Calculations on tetragonal HfNbC2 (P4/mmm) with DFT-r2SCAN yield an elastic tensor component C13 of 126.3 GPa, an elastic tensor component C33 of 586.3 GPa and an elastic tensor component C44 of 189.8 GPa.
With DFT-PBE, we obtain for tetragonal SiNbCN (P4/mmm) a calculated density of 5.785 g/cm^3, a ⟨dNN⟩ of 2.180 Å, a unit-cell edge length a of 3.111 Å, a c lattice constant of 4.360 Å and a mean Si-site bond distance (CN = 6) of 2.193 Å.
In experiments on GaN (wurtzite), the electron mass is 0.2 m_e (Gamma valley). Calculations on rock-salt GaN (Fm-3m) with PW91 yield an electron effective mass of 0.22 m0.
With DFT-HSE06, we obtain for a two-dimensional crystal of ordered Hf0.5Zr0.5Se2 a theoretical minimum direct band gap of 1.096 eV.
With DFT-PBEsol, we obtain for a two-dimensional crystal of ZrSeTe (under an in-plane biaxial strain of +3%) a ⟨dNN⟩ of 2.757 Å, a distance between the outermost atomic planes of 3.263 Å, a distance from tellurium to the closest atom in its first coordination shell of 2.919 Å and a distance from Te to its farthest first-shell neighbor of 2.919 Å.
With PET-OMAD-S (machine-learned potential), we obtain for a two-dimensional crystal of nickel hexathiohypodiphosphate (under an in-plane biaxial strain of +4.5%) (remark: without LO-TO splitting) a highest-frequency Γ mode without LO–TO splitting of 497 cm-1.
With HSE06@PBE, we obtain for tetragonal Sr2HfSnO6 (I4/m) a theoretical bandgap energy of 5.57 eV.
With SCAN, we obtain for AgAlO2 (P63/mmc) (+1.5% biaxial strain in the (0001) plane) a theoretical minimum direct band gap of 3.179 eV.
Calculations on Hf2Ag (I4/mmm) with DFT-r2SCAN yield a lowest ω_opt(Γ) (< 0 if imaginary) of 106.1 cm-1.
As measured, Si (Fd-3m) has a smallest direct gap of 3.4 eV (300 K). Calculations on c-elemental silicon with GW (G0W0@PBE) yield a theoretical minimum direct band gap of 3.178 eV.
Calculations on orthorhombic nickel monosilicide (Pmmn) with DFT-PBEsol yield a distance from Si to its farthest first-shell neighbor of 2.369 Å.
Calculations on trigonal HfZrTiN3 (P3m1) (+1.5% isotropic strain within the (0001) plane) with DFT-PBEsol yield a unit-cell edge length a of 3.184 Å, a c lattice constant of 7.543 Å, a calculated density of 9.017 g/cm^3, a ⟨dNN⟩ of 2.205 Å, a distance from titanium to the closest atom in its first coordination shell of 2.158 Å and a distance from Ti to its farthest first-shell neighbor of 2.205 Å.
With DFT-PBE, we obtain for hexagonal LuNi5 (P6/mmm) (ε_[1-100] = +1%, uniaxial) a mean density of states in a window of roughly ±0.2 eV centred on EF of 1.029 states/eV per atom, a DOS spin polarization near EF of -33.30 %, a maximum site-projected spin moment of 0.373 μB, an energy difference ΔE with respect to the unstrained lattice of 0.789 meV atom⁻¹ and a longitudinal stress in uniaxial tension (+) or compression (−) of 1.843 GPa.
Calculations on orthorhombic MnFe7B4 (Cmm2) (-1.2% isotropic strain within the (001) plane) with DFT-PBEsol yield a distance from Mn to its farthest first-shell neighbor of 2.669 Å and a strain perpendicular to the (001) plane of 0.727 %.
With DFT-r2SCAN, we obtain for trigonal ordered Sn0.5Ge0.5O2 (P321) an average volume per atom of 20.5 Å3/atom.
Experimentally, unstrained SiC (P3m1) has a volume of 10.34 Å³/atom (diffraction). Calculations on 19H-SiC (P3m1) (-1.5% biaxial strain in the (0001) plane) with DFT-r2SCAN yield an average volume per atom of 10.0 Å3/atom.
With revPBE, we obtain for monoclinic Bi7Br3 (C2/m) a theoretical bandgap energy of 0.00 eV.
With DFT-PBEsol, we obtain for trigonal lithium indium disulfide (P3m1) a bulk elastic modulus of 37 GPa.
As measured, NaBr (Fm-3m) has a formation enthalpy of -361 kJ/mol (cubic, 298 K). With rSCAN, we obtain for NaCl-type sodium bromide an E_f of -1.89 eV per atom.
In experiments on PdSi (MnP type, Pnma), the density is 7.62 g/cm³ (X-ray density). Calculations on cubic palladium monosilicide (F-43m) with DFT-PBEsol yield a calculated density of 5.713 g/cm^3, a ⟨dNN⟩ of 2.333 Å, a unit-cell edge length a of 5.387 Å and a shortest interatomic distance involving Pd of 2.333 Å.
Calculations on tetragonal titanium orthosilicate (P-421m) with DFT-PBE yield an electron effective mass of 2.17 m0.
With DFT-r2SCAN, we obtain for MoAg (Cmmm) (-1.6% biaxial strain in the (100) plane) (remark: doubtful) an energy difference ΔE with respect to the unstrained lattice of 1.541 meV atom⁻¹.
With DFT (LDA), we obtain for monoclinic vanadous chloride (C2/m) (-3% isotropic strain within the (001) plane) a magnetization M of 0.00 μB/atom.
Calculations on trigonal NiBSi9C9 (P3m1) with DFT-PBE yield a magnetization M of 0.02 μB/atom.